Calculated properties

B1 ZnO
functional: GGA-PBEsol
volume: 9.8 Å³ per atom
lab value: ZnO (P63mc): volume 11.90 Å³/atom (293 K, diffraction)

InGaAsSb (Pmm2)
functional: GGA-PBEsol
volume: 28.4 Å³ per atom

GeSi2N4 (P21/m), +1.6% uniaxial strain along [010]
functional: PET-OMat-S+D3(BJ) (machine-learned potential)
volume: 11.2 Å³ per atom

S (Pbam), +2% uniaxial strain along [001]
functional: PBE+D3(BJ)
volume: 20.9 Å³ per atom
lab value: unstrained S (Fddd): volume 26.15 Å³/atom (293 K, diffraction)

ZnTe, +2% biaxial strain in the (001) plane
functional: GGA-PBE
volume: 30.0 Å³ per atom
lab value: unstrained ZnTe (F-43m): volume 28.08 Å³/atom (diffraction)

Zr2TiNiSi4 (Pm), -1% uniaxial strain along [010]
functional: r2SCAN meta-GGA
volume: 15.4 Å³ per atom

monoclinic HfO2, at 3 GPa
functional: PET-MAD-S 1.6 (machine-learned potential)
volume: 11.4 Å³ per atom
lab value: HfO2 (P21/c) at ambient pressure: volume 11.53 Å³/atom (diffraction)

α-Si3N4, +0.8% uniaxial strain along [11-20]
functional: GGA-PBE
volume: 10.8 Å³ per atom
lab value: unstrained Si3N4 (P31c): volume 10.49 Å³/atom (diffraction)

B2 IrAl (Pm-3m), -3% uniaxial strain along [111]
functional: DFT-LDA
volume: 13.0 Å³ per atom

Nb2MoN3 (P-6m2), at 4 GPa
functional: PET-OMAD-S (machine-learned potential)
volume: 10.3 Å³ per atom

LiRuGa2 (Fm-3m)
functional: PET-OMAD-S (machine-learned potential)
volume: 13.4 Å³ per atom
lab value: volume 14.03 Å³/atom (diffraction)

TiNbAl6 (Cmmm)
functional: PET-MAD-S 1.6 (machine-learned potential)
volume: 15.7 Å³ per atom

Ge2AlTaO6 (P4/mmm)
functional: GGA-PBE
volume: 11.8 Å³ per atom

TiBiFe2O6 (R3), -1.5% uniaxial strain along [0001]
functional: SevenNet-0 (machine-learned potential)
remark: not the ground state
volume: 12.0 Å³ per atom

Zn4S3Se (P3m1), +1.5% biaxial strain in the (11-20) plane
functional: GGA-PBEsol
volume: 20.4 Å³ per atom

h-ScN (P63/mmc), -3% uniaxial strain along [0001]
functional: PET-MAD-S 1.6 (machine-learned potential)
volume: 13.1 Å³ per atom
lab value: unstrained ScN (Fm-3m): volume 10.94 Å³/atom (diffraction)

GaAl5PAs5 (Cm)
functional: GGA-PBEsol
volume: 22.5 Å³ per atom

ReTcB4 (C2/m), +0.75% biaxial strain in the (001) plane
functional: GGA-PBEsol
volume: 9.0 Å³ per atom

PbGeCSi (P3m1)
functional: PET-OMAD-S (machine-learned potential)
volume: 19.7 Å³ per atom

TiSnSe4 (P3m1), -1% biaxial strain in the (0001) plane
functional: PBE+D3(BJ)
volume: 23.2 Å³ per atom

HfZrTi2Si4 (Pmmm)
functional: PET-MAD-S 1.6 (machine-learned potential)
volume: 16.1 Å³ per atom

Au4N3Br2Cl (C2), +3% uniaxial strain along [100]
functional: r2SCAN meta-GGA
volume: 20.0 Å³ per atom

Yb2SO (P4/mmm), +1% biaxial strain in the (001) plane
functional: GGA-PBEsol
volume: 17.8 Å³ per atom

YScTa2O8 (P2), +0.75% biaxial strain in the (010) plane
functional: PET-OMat-S (machine-learned potential)
volume: 12.6 Å³ per atom